{"formula": "tetragonal NdCoSi3", "sg": "I4mm", "xc": "r²SCAN", "pressure derivative of the highest mode frequency [cm-1/GPa]": 5.0, "γ_i of the highest-frequency mode": 1.66, "lowest mode Grüneisen constant from 50 cm-1 upwards": 1.37, "volumetric elastic modulus [GPa]": 126}
{"formula": "cubic Laves phase EuPt2", "xc": "r²SCAN", "pressure derivative of the highest mode frequency [cm-1/GPa]": 3.7, "γ_i of the highest-frequency mode": 2.61, "lowest mode Grüneisen constant from 50 cm-1 upwards": 0.8, "volumetric elastic modulus [GPa]": 146}
{"formula": "wurtzite GeSi", "sg": "P63mc", "xc": "r²SCAN", "pressure derivative of the highest mode frequency [cm-1/GPa]": 4.7, "γ_i of the highest-frequency mode": 0.96, "lowest mode Grüneisen constant from 50 cm-1 upwards": -1.3, "volumetric elastic modulus [GPa]": 84}
{"formula": "hexagonal BeO", "sg": "P6_3/m", "xc": "r²SCAN", "pressure derivative of the highest mode frequency [cm-1/GPa]": 6.8, "γ_i of the highest-frequency mode": 1.15, "lowest mode Grüneisen constant from 50 cm-1 upwards": -0.55, "volumetric elastic modulus [GPa]": 180, "experiment": "BeO (wurtzite, P63mc): bulk modulus = 224 GPa"}
{"formula": "hexagonal Zr5Sn3P", "sg": "P6_3/mcm", "xc": "r²SCAN", "pressure derivative of the highest mode frequency [cm-1/GPa]": 2.0, "γ_i of the highest-frequency mode": 0.61, "lowest mode Grüneisen constant from 50 cm-1 upwards": 0.4, "volumetric elastic modulus [GPa]": 116}
{"formula": "orthorhombic La3BiO4Se3", "sg": "Amm2", "xc": "r²SCAN", "pressure derivative of the highest mode frequency [cm-1/GPa]": 6.5, "γ_i of the highest-frequency mode": 1.20, "lowest mode Grüneisen constant from 50 cm-1 upwards": 0.18, "volumetric elastic modulus [GPa]": 82}
{"formula": "chalcopyrite ZnSiAs2", "xc": "r²SCAN", "pressure derivative of the highest mode frequency [cm-1/GPa]": 6.0, "γ_i of the highest-frequency mode": 1.18, "lowest mode Grüneisen constant from 50 cm-1 upwards": -0.9, "volumetric elastic modulus [GPa]": 77}
{"formula": "orthorhombic CaRhO3", "sg": "Cmcm", "xc": "r²SCAN", "pressure derivative of the highest mode frequency [cm-1/GPa]": 6.5, "γ_i of the highest-frequency mode": 1.85, "lowest mode Grüneisen constant from 50 cm-1 upwards": 0.79, "volumetric elastic modulus [GPa]": 172}
{"formula": "hexagonal La2Zn6Ge3", "sg": "P-62m", "xc": "r²SCAN", "pressure derivative of the highest mode frequency [cm-1/GPa]": 4.2, "γ_i of the highest-frequency mode": 1.44, "lowest mode Grüneisen constant from 50 cm-1 upwards": 1.4, "volumetric elastic modulus [GPa]": 82}
{"formula": "orthorhombic Sc3RuC4", "sg": "Immm", "xc": "r²SCAN", "pressure derivative of the highest mode frequency [cm-1/GPa]": 3.9, "γ_i of the highest-frequency mode": 0.64, "lowest mode Grüneisen constant from 50 cm-1 upwards": 0.61, "volumetric elastic modulus [GPa]": 187}
{"formula": "tetragonal Zr4NbC5", "sg": "I4/mmm", "xc": "r²SCAN", "pressure derivative of the highest mode frequency [cm-1/GPa]": 2.8, "γ_i of the highest-frequency mode": 1.07, "lowest mode Grüneisen constant from 50 cm-1 upwards": 0.7, "volumetric elastic modulus [GPa]": 244}
{"formula": "monoclinic GaNbO4", "sg": "P2/c", "xc": "r²SCAN", "pressure derivative of the highest mode frequency [cm-1/GPa]": 4.3, "γ_i of the highest-frequency mode": 1.10, "lowest mode Grüneisen constant from 50 cm-1 upwards": -1.84, "volumetric elastic modulus [GPa]": 211}
{"formula": "tetragonal MnCo3Al2", "sg": "P4/mmm", "xc": "r²SCAN", "pressure derivative of the highest mode frequency [cm-1/GPa]": 3.6, "γ_i of the highest-frequency mode": 1.69, "lowest mode Grüneisen constant from 50 cm-1 upwards": 1.35, "volumetric elastic modulus [GPa]": 182}
{"formula": "rhombohedral Ag2NiCr3Se8", "sg": "R-3m", "xc": "r²SCAN", "pressure derivative of the highest mode frequency [cm-1/GPa]": 5.6, "γ_i of the highest-frequency mode": 1.45, "lowest mode Grüneisen constant from 50 cm-1 upwards": -0.2, "volumetric elastic modulus [GPa]": 74}
{"formula": "tetragonal ordered Hg0.75Cd0.25S", "sg": "I-42m", "xc": "r²SCAN+rVV10", "pressure derivative of the highest mode frequency [cm-1/GPa]": 7.4, "γ_i of the highest-frequency mode": 1.61, "lowest mode Grüneisen constant from 50 cm-1 upwards": 1.2, "volumetric elastic modulus [GPa]": 62}
{"formula": "monoclinic Ba3RuO6", "sg": "C2/m", "xc": "r²SCAN", "pressure derivative of the highest mode frequency [cm-1/GPa]": 6.9, "γ_i of the highest-frequency mode": 0.91, "lowest mode Grüneisen constant from 50 cm-1 upwards": 0.23, "volumetric elastic modulus [GPa]": 94}
{"formula": "Ca4YO(BO3)3", "sg": "Cm", "xc": "r²SCAN", "pressure derivative of the highest mode frequency [cm-1/GPa]": 5.2, "γ_i of the highest-frequency mode": 0.42, "lowest mode Grüneisen constant from 50 cm-1 upwards": -0.4, "volumetric elastic modulus [GPa]": 109}
{"formula": "double perovskite NaCa2IO6", "xc": "r²SCAN", "pressure derivative of the highest mode frequency [cm-1/GPa]": 5.6, "γ_i of the highest-frequency mode": 0.69, "lowest mode Grüneisen constant from 50 cm-1 upwards": 0.4, "volumetric elastic modulus [GPa]": 88}
{"formula": "Mo2C", "sg": "Pbcn", "xc": "r²SCAN", "pressure derivative of the highest mode frequency [cm-1/GPa]": 3.2, "γ_i of the highest-frequency mode": 1.41, "lowest mode Grüneisen constant from 50 cm-1 upwards": 0.9, "volumetric elastic modulus [GPa]": 307, "experiment": "bulk modulus = 307 GPa (by high-pressure x-ray diffraction)"}
{"formula": "cubic Pt7Cu", "sg": "Fm-3m", "xc": "r²SCAN", "pressure derivative of the highest mode frequency [cm-1/GPa]": 2.1, "γ_i of the highest-frequency mode": 2.63, "lowest mode Grüneisen constant from 50 cm-1 upwards": 1.7, "volumetric elastic modulus [GPa]": 260}
{"formula": "tetragonal BaAu2Sn2", "sg": "P4/nmm", "xc": "r²SCAN", "pressure derivative of the highest mode frequency [cm-1/GPa]": 6.2, "γ_i of the highest-frequency mode": 2.70, "lowest mode Grüneisen constant from 50 cm-1 upwards": 2.0, "volumetric elastic modulus [GPa]": 64}
{"formula": "2H-NbS2", "sg": "P6_3/mmc", "xc": "r²SCAN+rVV10", "pressure derivative of the highest mode frequency [cm-1/GPa]": 5.7, "γ_i of the highest-frequency mode": 0.52, "lowest mode Grüneisen constant from 50 cm-1 upwards": 0.11, "volumetric elastic modulus [GPa]": 37, "experiment": "NbS2 (phase not stated): bulk modulus = 57 GPa"}
{"formula": "orthorhombic Ba4AgCuO6", "sg": "Cmcm", "xc": "r²SCAN", "pressure derivative of the highest mode frequency [cm-1/GPa]": 5.4, "γ_i of the highest-frequency mode": 0.72, "lowest mode Grüneisen constant from 50 cm-1 upwards": 0.2, "volumetric elastic modulus [GPa]": 80}
{"formula": "monoclinic SrMg2Ga2N4", "sg": "Cm", "xc": "r²SCAN", "pressure derivative of the highest mode frequency [cm-1/GPa]": 7.4, "γ_i of the highest-frequency mode": 1.32, "lowest mode Grüneisen constant from 50 cm-1 upwards": 0.2, "volumetric elastic modulus [GPa]": 129}
{"formula": "Ba2Ca2Cu3HgO8", "sg": "P4/mmm", "xc": "r²SCAN", "pressure derivative of the highest mode frequency [cm-1/GPa]": 5.0, "γ_i of the highest-frequency mode": 0.71, "lowest mode Grüneisen constant from 50 cm-1 upwards": 0.4, "volumetric elastic modulus [GPa]": 92, "experiment": "Ba2Ca2Cu3HgO8 (Hg-1223, P4/mmm): bulk modulus = 92.6 GPa (optimally doped)"}
{"formula": "orthorhombic Sc2S3", "sg": "Fddd", "xc": "r²SCAN", "pressure derivative of the highest mode frequency [cm-1/GPa]": 4.6, "γ_i of the highest-frequency mode": 0.75, "lowest mode Grüneisen constant from 50 cm-1 upwards": 0.4, "volumetric elastic modulus [GPa]": 61}
{"formula": "1T-Ta2CS2", "sg": "P-3m1", "xc": "r²SCAN+rVV10", "pressure derivative of the highest mode frequency [cm-1/GPa]": 4.9, "γ_i of the highest-frequency mode": 0.46, "lowest mode Grüneisen constant from 50 cm-1 upwards": 0.26, "volumetric elastic modulus [GPa]": 57}
{"formula": "AgCuHgSiS4", "sg": "I-4", "xc": "r²SCAN", "pressure derivative of the highest mode frequency [cm-1/GPa]": 7.9, "γ_i of the highest-frequency mode": 1.14, "lowest mode Grüneisen constant from 50 cm-1 upwards": 0.7, "volumetric elastic modulus [GPa]": 72}
{"formula": "cubic RhSbS", "sg": "P2_13", "xc": "r²SCAN", "pressure derivative of the highest mode frequency [cm-1/GPa]": 3.1, "γ_i of the highest-frequency mode": 1.16, "lowest mode Grüneisen constant from 50 cm-1 upwards": 0.7, "volumetric elastic modulus [GPa]": 131}
{"formula": "calcite-type FeBO3", "sg": "R-3c", "xc": "r²SCAN+U", "pressure derivative of the highest mode frequency [cm-1/GPa]": 4.2, "γ_i of the highest-frequency mode": 0.66, "lowest mode Grüneisen constant from 50 cm-1 upwards": -0.19, "volumetric elastic modulus [GPa]": 190, "experiment": "bulk modulus = 223.5 GPa (trigonal, 298 K, adiabatic, Hill average from measured single-crystal stiffnesses, Brillouin scattering)"}
{"formula": "rhombohedral La3O3S", "sg": "R-3", "xc": "r²SCAN", "pressure derivative of the highest mode frequency [cm-1/GPa]": 4.6, "γ_i of the highest-frequency mode": 0.92, "lowest mode Grüneisen constant from 50 cm-1 upwards": 0.6, "volumetric elastic modulus [GPa]": 89}
{"formula": "cubic Th6Mg23", "sg": "Fm-3m", "xc": "r²SCAN", "pressure derivative of the highest mode frequency [cm-1/GPa]": 9.0, "γ_i of the highest-frequency mode": 1.30, "lowest mode Grüneisen constant from 50 cm-1 upwards": 0.8, "volumetric elastic modulus [GPa]": 46}